First-principles data

With DFT-PBEsol, we obtain for 3C-SiC an isotropic average of the lattice thermal conductivity tensor at room temperature of 473.0 W/(m·K) and an average κL at room temperature (isotopically pure) of 551.4 W/(m·K). Experimentally, SiC (F-43m) has a thermal conductivity of 5 W/(cm K) (3C, 298 K).
Calculations on BiSr₃Br₃ (Pm3̄m) with DFT-r2SCAN (remark: doubtful: two programs disagree under PBEsol) yield an isotropic average of the lattice thermal conductivity tensor at room temperature of 1.592 W/(m·K) and an average κL at room temperature (isotopically pure) of 1.598 W/(m·K).
With PET-OMat-S (machine-learned potential), we obtain for zinc-blende AlP an isotropic average of the lattice thermal conductivity tensor at room temperature of 91.59 W/(m·K) and an average κL at room temperature (isotopically pure) of 91.59 W/(m·K). In experiments on AlP (F-43m), the thermal conductivity is 92 W/(m K) (sphalerite, 300 K).
Calculations on Al₂AuAgO₄ (P6̄m2) (1 + 1 superlattice) with DFT-r2SCAN yield an isotropic average of the lattice thermal conductivity tensor at room temperature of 36.47 W/(m·K), a κL perpendicular to c at room temperature of 42.13 W/(m·K), a κL,c(300 K) of 25.14 W/(m·K) and an average κL at room temperature (isotopically pure) of 36.71 W/(m·K).
With PET-MAD-S 1.6 (machine-learned potential), we obtain for rhombohedral perovskite NbKO₃ an isotropic average of the lattice thermal conductivity tensor at room temperature of 8.110 W/(m·K), a κL perpendicular to c at room temperature of 8.259 W/(m·K), a κL,c(300 K) of 7.810 W/(m·K) and an average κL at room temperature (isotopically pure) of 8.154 W/(m·K). As measured, NbKO3 (orthorhombic, Amm2) has a thermal conductivity of 4 W/(m K).
With PET-OMAD-S+D3(BJ) (machine-learned potential), we obtain for ScSbSe₃ (P2₁/m) (remark: doubtful) an isotropic average of the lattice thermal conductivity tensor at room temperature of 2.136 W/(m·K) and an average κL at room temperature (isotopically pure) of 2.148 W/(m·K).
Calculations on stannite-type ZnCu₂SiTe₄ with PET-OMat-S (machine-learned potential) yield an isotropic average of the lattice thermal conductivity tensor at room temperature of 5.923 W/(m·K), a κL perpendicular to c at room temperature of 6.168 W/(m·K), a κL,c(300 K) of 5.433 W/(m·K) and an average κL at room temperature (isotopically pure) of 6.059 W/(m·K).
Calculations on InAlN2 (R-3m) (at 6 GPa) with PET-OMat-S (machine-learned potential) yield an isotropic average of the lattice thermal conductivity tensor at room temperature of 11.90 W/(m·K), a κL perpendicular to c at room temperature of 12.00 W/(m·K), a κL,c(300 K) of 11.71 W/(m·K) and an average κL at room temperature (isotopically pure) of 11.91 W/(m·K).
With PET-OMat-S (machine-learned potential), we obtain for zinc-blende HgTe (+0.5% biaxial strain in the (110) plane) an isotropic average of the lattice thermal conductivity tensor at room temperature of 1.665 W/(m·K) and an average κL at room temperature (isotopically pure) of 1.669 W/(m·K). In experiments on unstrained HgTe (F-43m), the thermal conductivity is 2.5 W/(m K) (300 K).
Calculations on HgMgS₂ (P4̄m2) (at 2 GPa) with PET-OMat-S (machine-learned potential) yield an isotropic average of the lattice thermal conductivity tensor at room temperature of 2.531 W/(m·K), a κL perpendicular to c at room temperature of 3.114 W/(m·K), a κL,c(300 K) of 1.367 W/(m·K) and an average κL at room temperature (isotopically pure) of 2.562 W/(m·K).
With PET-OMAD-S (machine-learned potential), we obtain for Ga₄Sb₃As (R3m) an isotropic average of the lattice thermal conductivity tensor at room temperature of 15.96 W/(m·K), a κL perpendicular to c at room temperature of 16.99 W/(m·K) and an average κL at room temperature (isotopically pure) of 16.23 W/(m·K). When GaAs0.25Sb0.75 (alloy, F-43m) is measured, the thermal conductivity is 0.058 W/(cm K) (ceramic, 300 K, total, hot pressed).
Calculations on Al₂GaN₃ (P3m1) (at 3 GPa) with PET-OMAD-S (machine-learned potential) yield an isotropic average of the lattice thermal conductivity tensor at room temperature of 140.5 W/(m·K), a κL perpendicular to c at room temperature of 165.7 W/(m·K), a κL,c(300 K) of 90.27 W/(m·K) and an average κL at room temperature (isotopically pure) of 148.4 W/(m·K).